Benchmark for GdCo2Ge2 (I4/mmm)

Lattice constant c
- calculated, DFT-PBEsol: 10.08 Å
- calculated, DFT-PBE: 10.18 Å
- lab: 10.096 Å (CeAl2Ga2 type)
- lab: 10.1 Å (ThCr2Si2-type tetragonal, 300 K, powder x-ray diffraction)

Lattice constant a
- calculated, DFT-PBEsol: 3.909 Å
- calculated, DFT-PBE: 3.978 Å
- lab: 3.996 Å (CeAl2Ga2 type)
- lab: 3.99 Å (ThCr2Si2-type tetragonal, 300 K, powder x-ray diffraction)